Simulation summary

| compound | symmetry | functional | formation energy [eV/atom] | lab value |
|---|---|---|---|---|
| trigonal barium disilicide | - | r²SCAN+rVV10 | -0.46 | BaSi2 (Pnma): formation enthalpy -140 kJ/mol, or -0.484 eV/atom (powder, Knudsen effusion vapour pressures) |
| aluminum niobium bromide AlNbBr8 | Cmcm, orthorhombic | r²SCAN+rVV10 | -1.10 | - |
| magnesium tin fluoride Mg2SnF6 | C2/c, monoclinic | HSE06 | -3.19 | - |
| scandium telluride Sc3Te | Cmcm, orthorhombic | PBEsol | -0.66 | - |
| platinum tin oxide PtSnO4 | I4_1md, tetragonal | HSE06 | -1.08 | - |
| intermetallic Li11Sr3 | Immm, orthorhombic | r²SCAN+rVV10 | 0.02 | - |
| platinum tin sulfide PtSnS | P2_13, cubic | r2SCAN | -0.66 | - |
| Ca3O12Si3Y2 | Pnma, orthorhombic | r2SCAN | -3.45 | - |
| SbAs3Se6 | P21 | r²SCAN+rVV10 | -0.17 | - |
| intermetallic Hf2TaMn3 | Pbcm, orthorhombic | r²SCAN+rVV10 | -0.12 | - |
| Ag16Cd8S32Si7Zr | Cm, monoclinic | r²SCANh | -0.65 | - |
| scandium arsenide Sc3As2 | Pnma, orthorhombic | r2SCAN | -1.31 | - |